DFT results

r2SCAN predicts that Cs2O8IBr (I-4m2) (+1.5% biaxial strain in the (001) plane, other dimensions held) (remark: without LO-TO splitting) has a highest phonon wavenumber at q = 0 (without LO–TO splitting) of 888 cm^-1. r2SCAN gives Cd2MgO3SZn (Pm) (+1.6% uniaxial strain parallel to [010]) (remark: without LO-TO splitting) a highest phonon wavenumber at q = 0 (without LO–TO splitting) of 531 cm^-1. PET-MAD-S 1.6 (machine-learned potential) predicts that TaRuGe (P-6m2) (remark: without LO-TO splitting) has a highest phonon wavenumber at q = 0 (without LO–TO splitting) of 243 cm^-1. r2SCAN gives AsGa2In3N4 (R3m) ([0001] axis strained by +2.25%, remaining dimensions unchanged) (remark: without LO-TO splitting) a highest phonon wavenumber at q = 0 (without LO–TO splitting) of 635 cm^-1. PBEsol predicts that Cl6CsSnY (P312) (-0.75% equibiaxial strain in (0001)) (remark: without LO-TO splitting) has a highest phonon wavenumber at q = 0 (without LO–TO splitting) of 253 cm^-1. rVV10 gives P2SSe3Zr4 (Pm) ([100] axis strained by -2.25%, remaining dimensions unchanged) (remark: without LO-TO splitting) a highest phonon wavenumber at q = 0 (without LO–TO splitting) of 368 cm^-1. r2SCAN gives V2RuNiSn2 (I-42d) (remark: without LO-TO splitting) a highest phonon wavenumber at q = 0 (without LO–TO splitting) of 281 cm^-1. GAM predicts that CsNbCl6 (cesium hexachloroniobate(V)) (R-3) (pressure: 8 GPa) (remark: without LO-TO splitting) has a highest phonon wavenumber at q = 0 (without LO–TO splitting) of 378 cm^-1. MACE-MPA-0 (machine-learned potential) predicts that BaC2Fe2 (I4/mmm) (-1.5% equibiaxial strain in (001)) (remark: without LO-TO splitting) has a highest phonon wavenumber at q = 0 (without LO–TO splitting) of 561 cm^-1. PBEsol gives Bi2O2S (bismuth oxysulfide) (P-3m1) (+2% biaxial strain parallel to (0001), zero out-of-plane strain) (remark: without LO-TO splitting) a highest phonon wavenumber at q = 0 (without LO–TO splitting) of 370 cm^-1. r2SCAN+D3(BJ) gives Br3Te (Cm) (pressure: 1.5 GPa) (remark: without LO-TO splitting) a highest phonon wavenumber at q = 0 (without LO–TO splitting) of 230 cm^-1. PBEsol gives CdZn2O3 (P31m) (remark: without LO-TO splitting) a highest phonon wavenumber at q = 0 (without LO–TO splitting) of 543 cm^-1. r2SCAN predicts that AlFeO2Sr6 (Fm-3m) ([111] axis strained by -1.5%, remaining dimensions unchanged) (remark: doubtful; without LO-TO splitting) has a highest phonon wavenumber at q = 0 (without LO–TO splitting) of 305 cm^-1. r2SCAN gives AlGa2Mo3Sb3 (Fmm2) (-2.4% biaxial strain parallel to (100), zero out-of-plane strain) (remark: without LO-TO splitting) a highest phonon wavenumber at q = 0 (without LO–TO splitting) of 359 cm^-1. PBEsol predicts that MgP2Rb4 (R-3m) (remark: without LO-TO splitting) has a highest phonon wavenumber at q = 0 (without LO–TO splitting) of 461 cm^-1. PBEsol predicts that Cl6PbRbSb (P312) (pressure: 1.5 GPa) (remark: without LO-TO splitting) has a highest phonon wavenumber at q = 0 (without LO–TO splitting) of 251 cm^-1. PET-OMAD-S+D3(BJ) (machine-learned potential) gives ScAlTe3 (P21/m) (remark: without LO-TO splitting) a highest phonon wavenumber at q = 0 (without LO–TO splitting) of 389 cm^-1. r2SCAN predicts that BrClH2O2PbSr (Cm) ([100] axis strained by +3%, remaining dimensions unchanged) (remark: without LO-TO splitting) has a highest phonon wavenumber at q = 0 (without LO–TO splitting) of 3762 cm^-1. PBEsol gives AgPdZn3 (C2/c) (remark: without LO-TO splitting) a highest phonon wavenumber at q = 0 (without LO–TO splitting) of 214 cm^-1. PBEsol gives C3NTi3V (Amm2) (remark: without LO-TO splitting) a highest phonon wavenumber at q = 0 (without LO–TO splitting) of 738 cm^-1. PET-MAD-S 1.6 (machine-learned potential) predicts that Ba2Li (I4/mcm) (on the lattice of Ba2Zn) (remark: without LO-TO splitting) has a highest phonon wavenumber at q = 0 (without LO–TO splitting) of 248 cm^-1. PBEsol gives Cd2HgZnSe4 (Amm2) (remark: without LO-TO splitting) a highest phonon wavenumber at q = 0 (without LO–TO splitting) of 194 cm^-1. HSE06 gives Co2CuNb (P4/mmm) (remark: doubtful: a missing or small moment may come from starting with too little spin, or none; without LO-TO splitting) a highest phonon wavenumber at q = 0 (without LO–TO splitting) of 272 cm^-1. PET-MAD-S 1.6+D3(BJ) (machine-learned potential) predicts that rhombohedral selenium (R-3) (pressure: 8 GPa) (remark: without LO-TO splitting) has a highest phonon wavenumber at q = 0 (without LO–TO splitting) of 235 cm^-1. Experimentally, Se (chain-structured selenium, P3121) at ambient pressure has a highest zone-centre phonon of 236 cm⁻¹ (powder, Raman spectroscopy). HSE06 predicts that Y2AlSi2 (Immm) (-0.5% biaxial strain in the (001) plane) (remark: without LO-TO splitting) has a highest phonon wavenumber at q = 0 (without LO–TO splitting) of 396 cm^-1. PET-OMAD-S (machine-learned potential) gives L12 AlCu3 (pressure: 3 GPa) (remark: without LO-TO splitting) a highest phonon wavenumber at q = 0 (without LO–TO splitting) of 305 cm^-1. HSE12s+SOC gives O8SnTi3 (P-43m) (remark: without LO-TO splitting) a highest phonon wavenumber at q = 0 (without LO–TO splitting) of 830 cm^-1. PBEsol gives wurtzite boron nitride (-1.5% uniaxial strain parallel to [11-20]) (remark: without LO-TO splitting) a highest phonon wavenumber at q = 0 (without LO–TO splitting) of 1125 cm^-1. When unstrained BN (hexagonal, AA' stacking, P63/mmc) is measured, the highest zone-centre phonon is 1366 cm⁻¹ (Raman spectroscopy). HSE06 gives H6Mg2Sr (P4/mmm) (pressure: 8 GPa) (remark: without LO-TO splitting) a highest phonon wavenumber at q = 0 (without LO–TO splitting) of 2118 cm^-1. PET-OMAD-S+D3(BJ) (machine-learned potential) predicts that Mo3S3Se2Te (P3m1) (+0.8% uniaxial strain parallel to [1-100]) (remark: without LO-TO splitting) has a highest phonon wavenumber at q = 0 (without LO–TO splitting) of 440 cm^-1. r2SCAN predicts that AgNbO4Rb2 (I-42m) (using the Rb2KNbO4 cell parameters) (remark: without LO-TO splitting) has a highest phonon wavenumber at q = 0 (without LO–TO splitting) of 782 cm^-1. LDA gives CaF2 (Pnma) (remark: without LO-TO splitting) a highest phonon wavenumber at q = 0 (without LO–TO splitting) of 437 cm^-1. Experiment gives CaF2 (fluorite, Fm-3m) a highest zone-centre phonon of 320 cm⁻¹ (Raman spectroscopy).